Calculated properties

YHCl<sub>2</sub> (space group P6<sub>3</sub>/mmc, hexagonal) by LDA+U+SOC → electron band mass 0.76 mₑ
lead(II) fluoride (space group Fm-3m, cubic) by AFQMC → mean atomic volume 17.1 Å^3/atom [measured: volume 18.02 Å³/atom (diffraction)]
Rb4Na2PAs (space group P-6m2) by LDA → formation enthalpy -0.34 eV atom⁻¹
MgGeBi<sub>2</sub> (space group I-42d, tetragonal) by MACE-MPA-0 (machine-learned potential) → formation enthalpy 0.12 eV atom⁻¹
CdZn<sub>4</sub>Se<sub>2</sub>Te<sub>3</sub> (space group R3m, rhombohedral) by PET-OMat-S (machine-learned potential) (remark: without LO-TO splitting) → highest phonon wavenumber at q = 0 (without LO–TO splitting) 212 cm⁻¹
LaTiNi<sub>2</sub> (space group Amm2, orthorhombic), with the lattice vectors of LaScNi<sub>2</sub> by HSE06 → mean magnitude of the group velocity on the Fermi surface 3.746 10⁵ m/s
TaWGe<sub>2</sub>Si<sub>2</sub> (space group Cmmm, orthorhombic) by MS-PBEl → theoretical band-gap energy 0.00 eV
C<sub>6</sub>Br<sub>4</sub>O<sub>6</sub>Ru<sub>2</sub> (space group C2/m, monoclinic), at 2 GPa by r²SCAN+rVV10 → mean atomic volume 17.1 Å^3/atom
titanium trisulfide (space group P2<sub>1</sub>/m, monoclinic) by HSE06+D3 → average distance d<sub>avg</sub> from Ti to the 8 nearest atoms 2.498 Å
CuIn<sub>2</sub>SbSe<sub>2</sub> (space group I-4m2, tetragonal) by PET-OMat-S+D3(BJ) (machine-learned potential) → second-order elastic constant C<sub>44</sub> 26.84 GPa, Poisson's ratio from the Hill-averaged bulk and shear moduli 0.336, aggregate compressional wave velocity V<sub>P</sub> 3.642 km s⁻¹, polycrystalline transverse sound velocity 1.810 km s⁻¹, θ<sub>D</sub>^el 199.9 K
Au<sub>3</sub>Cu (space group I4/mmm, tetragonal) by LDA → DOS within ~0.2 eV of E<sub>F</sub> 0.283 states/eV per atom, mean magnitude of the group velocity on the Fermi surface 11.07 10⁵ m/s
Cr<sub>2</sub>SiMoC<sub>4</sub> (space group P3m1, trigonal), with the lattice vectors of Ti<sub>2</sub>SiMoC<sub>4</sub> by PET-OMat-S (machine-learned potential) (remark: without LO-TO splitting) → highest phonon wavenumber at q = 0 (without LO–TO splitting) 646 cm⁻¹
InAl<sub>4</sub>N<sub>3</sub>As<sub>2</sub> (space group I-4m2, tetragonal) by LDA → lowest zone-centre optic mode frequency (negative when imaginary) 29.01 cm⁻¹
Ba<sub>2</sub>Ca<sub>2</sub>Au<sub>4</sub>As<sub>3</sub>P (space group Cm, monoclinic) by PBEsol → mean atomic volume 23.6 Å^3/atom
CuZrSe2 (space group P-3m1) by optB88-vdW → DOS within ~0.2 eV of E<sub>F</sub> 0.454 states/eV per atom, mean magnitude of the group velocity on the Fermi surface 4.846 10⁵ m/s
Ga2Al2AsSb3 (space group P3m1), -1% biaxial strain in the (11-20) plane by PBEsol (remark: without LO-TO splitting) → highest phonon wavenumber at q = 0 (without LO–TO splitting) 334 cm⁻¹
Rb2MoCl4Br2 (space group I4/mmm) by PBEsol+DMFT → maximum long-time d-shell magnetic moment in the paramagnetic phase 1.860 Bohr magnetons, maximum instantaneous local moment of a d shell 2.275 Bohr magnetons
Ra2LuBiO6 (space group C2/m), on the lattice of Ra2LaBiO6 by r²SCANh+SOC → theoretical direct gap E<sub>g</sub>,dir 2.189 eV
CuAu-ordered copper indium diselenide by LAK → theoretical band-gap energy 0.30 eV [measured: CuInSe2 (chalcopyrite, I-42d): band gap 1.02 eV (300 K)]
Ti3GeO8 (space group P-4m2) by r²SCAN → formation enthalpy -2.92 eV atom⁻¹
CsPbIrH<sub>6</sub> (space group P3m1, trigonal) by PBEsol → lowest zone-centre optic mode frequency (negative when imaginary) 49.62 cm⁻¹, mean clamped-ion dielectric constant 5.340, directionally averaged long-wavelength refractive index 2.311, refractive index difference n<sub>e</sub> − n<sub>o</sub> -0.499
Ti<sub>4</sub>PtAg (space group P4/mmm, tetragonal) by PBEsol → bulk modulus 145 GPa
Ru<sub>2</sub>AlSi (space group Fm-3m, cubic), +1% axial strain along [110] at fixed cross-section by PET-OMat-S (machine-learned potential) → energy difference ΔE with respect to the unstrained lattice 1.451 meV/atom, tension-positive uniaxial stress 3.562 GPa
TiSnPtS<sub>6</sub> (space group P3m1, trigonal), sheared by +3.6% between the [1-100] and [11-20] axes by r²SCAN+D3(BJ) → lowest zone-centre optic mode frequency (negative when imaginary) 22.71 cm⁻¹
SrCuPb (space group I41md) by r²SCAN → density 7.125 g cm⁻³, mean nearest-neighbour distance 2.917 Å, a 4.601 Å, lattice parameter c 15.78 Å, average distance from the Pb site to its 3 nearest neighbors 2.643 Å
K2ScRuO6 (space group Fm-3m) by r²SCAN (remark: without LO-TO splitting) → highest phonon wavenumber at q = 0 (without LO–TO splitting) 808 cm⁻¹
ZrTaSi<sub>2</sub>O<sub>7</sub> (space group C2, monoclinic) by HSE06 (remark: doubtful: a missing or small moment may come from starting with too little spin, or none) → theoretical band-gap energy 0.00 eV
Ge<sub>2</sub>Sn<sub>4</sub>Se<sub>5</sub>Te (space group P3m1, trigonal), (11-20) biaxial strain, ε = -1% by r²SCAN → mean atomic volume 26.9 Å^3/atom
NbTi<sub>2</sub>Ru<sub>3</sub> (space group P4/mmm, tetragonal) by PET-OMAD-S (machine-learned potential) (remark: without LO-TO splitting) → highest phonon wavenumber at q = 0 (without LO–TO splitting) 338 cm⁻¹
AgBi<sub>3</sub>S<sub>6</sub> (space group P-1, triclinic), ε_[010] = +0.8%, uniaxial by r²SCAN → mean atomic volume 24.8 Å^3/atom
EuPtAgGe2 (space group I-4m2) by HSE06 (remark: not the ground state) → formation enthalpy -0.57 eV atom⁻¹
KNa2H3 (space group Immm) by PBEsol → θ<sub>D</sub>^el 376.7 K